moly disulfide (MoS2), free-standing 2D crystal by DFT-LDA → E_vac − E_VBM 6.18 eV
sodium tin tungsten oxide (Na6SnWO8) (#3), point defect Sn_Na[0] (site 1 of 6), simulation box of 32 atoms by DFT (PBEsol) → calculated maximum bandgap in the neighbourhood of the Fermi energy 0.768 eV, calculated E_LUMO − E_HOMO 0.000 eV
titanium tungsten silicide (Ti2WSi6) (#21) by DFT (PBEsol) → lattice parameter a 4.676 Å, lattice parameter b 8.093 Å, unit-cell parameter c 6.482 Å
HfSiC2(11-20) (#160), 6.6 Å slab by DFT (PBE) → E_vac − E_VBM 3.78 eV
gallium mononitride (GaN), point defect Cd_Ga, 1 of 18 replaced by DFT (PBE) (remark: doubtful: the moment doesn't fit the electron count, so bands are partly filled on this k-mesh) → total spin magnetic moment of the cell 0.687 μB, maximum local spin moment 0.088 μB
ilmenite-type lithium metatantalate (#148) by DFT (PBE) → E_form -2.69 eV per atom [expt.: LiTaO3 (rhombohedral, R3c): formation enthalpy = -1416 kJ/mol (powder, 298 K, oxide melt solution calorimetry with thermochemical cycle)]
L11 PtCu(11-20) (#166), 9.6 Å slab by DFT (PBE) → near-Fermi-level density of states (DOS, window half-width ≈ 0.2 eV) 0.588 states/eV per atom
wurtzite BP (P63mc), (10-10) surface, 8.3 Å film by DFT-LDA → electron affinity 4.69 eV
scandium lanthanum aluminum oxide (Sc2LaAlO6) (#146), point defect Sn_Al, 1 of 4 replaced by DFT (PBE) → total spin magnetic moment of the cell 1 μB, maximum local spin moment 0.332 μB
intermetallic Ru2Pt(001) (#71), 12.2 Å slab by DFT (PBEsol) → work function 4.40 eV
intermetallic Fe3PtPd2(110) (#123), 7.7 Å slab by DFT (PBEsol) → magnetic moment per atom 1.73 μ_B/atom
Pb2Si3C5 (#5), point defect Pb_i[0], simulation box of 30 atoms by DFT (PBE) → calculated maximum bandgap in the neighbourhood of the Fermi energy 0.222 eV, calculated E_LUMO − E_HOMO 0.222 eV
CdS (P63/mmc) by DFT (PBEsol) → V/N 19.9 Å³/atom [expt.: CdS (F-43m): volume = 24.81 Å³/atom (diffraction)]
In3GaTeSe3 (P3m1), As substituting for Se (site 1 of 3), 1 in 12 by PBE+D3(BJ) (remark: doubtful: the moment doesn't fit the electron count, so bands are partly filled on this k-mesh) → total spin magnetic moment of the cell 0.782 μB, maximum local spin moment 0.067 μB
tungsten molybdenum nitride (WMoN) (#109), (110) surface plane, 4.5 Å slab by DFT (PBEsol) → near-Fermi-level density of states (DOS, window half-width ≈ 0.2 eV) 0.970 states/eV per atom
hafnium tungsten oxide (HfWO4) (#4), (100) surface plane, 9.8 Å slab by DFT (PBEsol) → surface energy 1.27 J/m2
Janus SnSSe (P3m1), sheet, 4 layers by PBE+D3(BJ) → CBM effective mass 0.36 m_0
HfZr3CN3 (#47), point defect N_C[0], simulation box of 32 atoms by DFT (r2SCAN) → average displacement of first-nearest-neighbor atoms away from the defect site 0.017 Å, maximum host-atom displacement 0.019 Å
Ba3SrZr4O12 (Pm) by rigid-ion Morse (force field) (remark: doubtful) → V/N 14.7 Å³/atom
Cs2ClBr (P4/mmm), neutral Cs vacancy, 32-atom cell, from the pure elements by DFT (PBEsol) → defect formation energy 4.55 eV
indium monoantimonide (InSb) by MACE-MPA-0+D3(BJ) (machine-learned potential) → longitudinal wave speed c_L in a polycrystal 3.454 km s⁻¹, transverse wave speed c_T in a polycrystalline solid 1.730 km s⁻¹, elastic Debye temperature θ_D 177.1 K [expt.: longitudinal speed of sound = 3.59 km/s (293 K), transverse speed of sound = 1.91 km/s (293 K), Debye temperature = 200 K (zincblende, from elastic constants)]
BaTeS2 (#113) by DFT (PBE) → bulk modulus K 33 GPa
1T-titanium(IV) selenide, free-standing 2D crystal, thickness of 3 layers by vdW-DF → work function 5.40 eV
B1 yttrium(III) nitride(110), 10.4 Å slab by vdW-DF-C09 → electron affinity 2.14 eV
titanium tin oxide (TiSnO4) (#119), (100) surface plane, 7.7 Å slab by DFT (PBE) → electron affinity 4.46 eV
SnSi3Ge4 (#38), ε_biaxial = +2.4%, strain plane (001) by DFT (PBEsol) → lattice parameter a 4.105 Å, lattice parameter b 8.238 Å, unit-cell parameter c 11.13 Å
molybdenum rhenium selenide (MoReSe4) (#8), free-standing 2D crystal, thickness of 2 layers by r²SCAN+rVV10 → near-Fermi-level density of states (DOS, window half-width ≈ 0.2 eV) 0.409 states/eV per atom
Si13C3 (Pm), neutral Si interstitial, 32-atom cell by GFN1-xTB (tight binding) → near-Fermi-level density of states (DOS, window half-width ≈ 0.4 eV) 0.205 states/eV per atom
WSSe (#164) by hybrid DFT (HSE06) → calculated band-gap energy 1.23 eV [expt.: WSSe (P3m1): optical gap = 1.9 eV (film, 1 layer, 0 K, photoluminescence)]
scandium niobium sulfide (ScNbS4) (#10), free-standing 2D crystal, 1-layer by DFT (PBEsol) (remark: doubtful: it includes the strain energy of another functional's geometry) → E_form -1.30 eV per atom
spinel zinc indate by hybrid DFT (HSE06) → calculated maximum bandgap in the neighbourhood of the Fermi energy 2.943 eV, calculated E_LUMO − E_HOMO 2.943 eV
ZnGeN2 (R3m) by PET-OMat-S+D3(BJ) (machine-learned potential) → V/N 11.7 Å³/atom [expt.: ZnGeN2 (Pna21): volume = 11.40 Å³/atom (diffraction)]